Simulation summary

When the bcc Co(100) surface is calculated with r2SCAN, the surface formation energy is 2.68 J m⁻². Measurements on Co (Fm-3m) find a mean surface energy of 1.95 J/m² (solid-vapour, near melting point). We ran r²SCANh on distorted-rutile NbO2 (space group I41/a) and found that its theoretical band gap is 1.38 eV. In experiments on NbO2 (I41/a), the band gap is 0.88 eV. We ran DD-r²SCANH with spin-orbit coupling on BiCd2O2(AsO4) (space group Cmc21) and found that its DD-r²SCANH E_g(min. direct) − E_g(fundamental) is 0.00 eV. We ran r²SCAN+rVV10 on CdIn4As4Se (space group R3m) and found that its theoretical density is 5.60 g/cm³, its energy relative to competing phases is 8 meV atom⁻¹ and its cohesive energy (E_coh) is 3.11 eV/atom. When MgBe2Te3 (space group Cmc21) (temperature: 900, carriers: electrons, doping: 19) is calculated with r²SCAN's bands with HSE06's correction to the gap (with spin-orbit coupling), the theoretical electronic band gap E_g with SOC included is 2.88 eV. When PrThCo4 (space group R3m) is calculated with r2SCAN, the E_f is 0.04 eV/atom. We ran HSE06 with spin-orbit coupling where it matters, averaged at 300 K, over all directions on BiGa2Te4 (space group P4/nnc) and found that its average hole effective mass (HSE06) is 0.64 m0. We ran r2SCAN on Sc2BeSi3 (space group Fmmm) and found that its G is 82 GPa and its Young modulus is 196 GPa. When CuMg7O8 (space group P4/mmm) is calculated with r²SCAN+U, the bulk elastic modulus is 169 GPa. We ran r2SCAN on Sc4Ir7Si6 (space group Im-3m) and found that its volume per atom is 15.2 A^3/atom. We ran r2SCAN on the ScTcSn4(102) surface (space group I4/mcm) and found that its E_vac − E_F is 4.17 eV. We ran r2SCAN on Sc3Mg4Al (space group Immm) and found that its volume per atom is 21.9 A^3/atom. When NOF (space group P21/m) is calculated with BSE on r²SCAN, the oxygen K-edge XANES linear dichroic signal is 14.20 Mb and the BSE core-exciton binding energy of the first O K-edge peak is 6.9 eV. When BaPdBi (space group Pnma) is calculated with r2SCAN, the G is 21 GPa and the Young modulus is 54 GPa. When Bi2TeO6 (space group Cmce) is calculated with r2SCAN, the theoretical band gap is 2.04 eV. We ran r²SCAN+rVV10 on Hf2Pd (space group I4/mmm) and found that its spin polarization P of the electric current (P < 0 for minority spin) is 0.00 %, its rms Fermi velocity is 5.54 10⁵ m/s, its minimum plasma frequency over all directions is 4.66 eV, its ρ_0λ is 12.0 10⁻¹⁶ Ω m², its ρλ figure of merit along the optimum axis is 11.8 10⁻¹⁶ Ω m² and its ρλ along the worst axis is 12.4 10⁻¹⁶ Ω m². We ran r²SCAN, from the optical spectrum on Sc2S (space group Pnma) (wavelength: 633, thickness: 10) and found that its ħω_p (Drude) is 1.49 eV. When In2Sb4S9 (space group P-3c1) is calculated with strained cells' stresses (r²SCAN+rVV10), the longitudinal modulus used as AMSET input is 75 GPa. We ran HSE06 on SrNb2O6 (space group P21/c) and found that its theoretical smallest valence-to-conduction band separation at the same k-point is 4.61 eV, its theoretical electronic band gap E_g with SOC included is 4.61 eV, its theoretical density is 5.16 g/cm³ and its energy relative to competing phases is -33 meV atom⁻¹. As measured, it has a band gap of 4.18 eV (powder, UV-vis diffuse reflectance absorption edge) and a density of 5.11 g/cm³ (monoclinic, 298 K). We ran r2SCAN on Y2O2Te (space group C2/c) (temperature: 300) and found that its largest eigenvalue of κ_lat (r2SCAN, phonon BTE, T = 300 K) is 6.83 W/m-K, its κ_L (avg., isotopically pure, 300 K, r2SCAN-BTE) is 5.23 W/m-K, its proportion of heat-carrying phonon scattering due to four-phonon interactions in an r2SCAN BTE calculation at 300 K is 7.3 %, its phonon MFP at 50% of cumulative κ_L at 300 K from the Boltzmann transport equation with r2SCAN is 8.7 nm, its BTE-calculated LTC along the a axis at 300 K using r2SCAN is 2.81 W/m-K and its κ_lat,b (300 K, BTE, r2SCAN) is 6.83 W/m-K. When MgSnAsP (space group I212121) is calculated with AMSET without the carriers' screening of phonons (r²SCAN's bands fitted to HSE06's, with spin-orbit coupling), the POP share of the total electron scattering rate at 600 K (pure crystal) is 95 %, the AMSET n-type PF_best/PF_worst at 600 K and the optimal doping for the best axis is 1.3, the n-type PF_max at 600 K (AMSET, best axis) is 8.6 μW/(cm K²), the n-type electrical conductivity from AMSET at a carrier density of 10¹⁹ cm⁻³ and T = 600 K is 324 S/cm and the μ_e (n = 10¹⁹ cm⁻³, 600 K, AMSET) is 203 cm²/Vs. When Ag2CdSiSe3S (space group Pmn21) is calculated with HSE06, the theoretical band gap is 1.76 eV. When ZrNbC2 (space group R-3m) is calculated with r2SCAN, the volume per atom is 12.1 A^3/atom. When BaMn2O3 (space group Immm) is calculated with r2SCAN, the maximum atomic magnetic moment μ_max is 3.92 Bohr magnetons, the volume magnetization μ_0M is 0.00 T and the min(E_non-FM) − E_FM is -129 meV per magnetic atom. In experiments on it, the ordered moment is 4.7 μB (for Mn, roughly, at 3 K, by neutron diffraction, on a powder). When La3GaO6 (space group Cmc21) is calculated with r2SCAN, the largest eigenvalue of κ_lat (r2SCAN, phonon BTE, T = 300 K) is 4.19 W/m-K and the r2SCAN isotope effect P = (κ_pure − κ_nat)/κ_nat on the lattice thermal conductivity at 300 K is 0.06 %. We ran Boltzmann equation in PET-MAD, on a structure that the potential relaxed and DFT didn't on YNiAl4 (space group Cmcm) (temperature: 300) (remark: without scattering by electrons; metallic, and in good metals electrons carry most of the heat; the lattice part leaves out scattering by electrons, so may be too high) and found that its mean LTC at 300 K (phonon Boltzmann equation, machine-learned force field) is 7.01 W/m-K, its κ_L along the highest-κ_L direction (BTE, MLIP, 300 K) is 8.50 W/m-K, its smallest principal value of the MLIP-based BTE lattice thermal conductivity tensor at 300 K is 5.73 W/m-K, its κ_L anisotropy (max/min) at 300 K from the phonon BTE with an ML potential is 1.48, its average isotopically pure lattice thermal conductivity at 300 K (BTE, machine-learning potential) is 7.06 W/m-K and its κ_lat (a axis, 300 K, MLIP-BTE) is 8.50 W/m-K. We ran Boltzmann equation in r²SCAN on AgZn2InTe4 (space group I-42m) and found that its Wigner coherence term as a fraction of the total lattice thermal conductivity at 300 K (r2SCAN, Boltzmann transport) is 2.28 %, its lattice thermal conductivity anisotropy κ_max/κ_min at 300 K (r2SCAN) is 1.06, its lowest directional κ_L at 300 K (r2SCAN) is 3.62 W/m-K, its mean fractional phonon linewidth ⟨Γ/ω⟩ at T = 300 K from r²SCAN is 1.7 % and its isotropic average of the lattice thermal conductivity tensor at 300 K (Boltzmann transport, r2SCAN meta-GGA) is 3.77 W/m-K. When the L21 Co2NbAl(331) surface is calculated with r2SCAN, the surface formation energy is 2.87 J m⁻². We ran HSEsol on PbZrO4 (space group P2/c) and found that its E_f is -2.22 eV/atom. We ran r²SCANh on GeSeS (space group I212121) and found that its theoretical smallest valence-to-conduction band separation at the same k-point is 3.00 eV, its theoretical electronic band gap E_g with SOC included is 2.88 eV, its theoretical density is 3.90 g/cm³ and its energy relative to competing phases is 14 meV atom⁻¹. Experiment gives GeSeS (α) a density of 4 g/cm³. We ran r²SCAN+rVV10 on Sr5Sn2As6 (space group Pbam) and found that its largest eigenvalue of κ_lat (r2SCAN, phonon BTE, T = 300 K) is 2.90 W/m-K. We ran r²SCAN+U on NiMnSc2O6 (space group P21/c) and found that its maximum atomic magnetic moment μ_max is 2.65 Bohr magnetons, its volume magnetization μ_0M is 0.59 T and its min(E_non-FM) − E_FM is 1 meV per magnetic atom.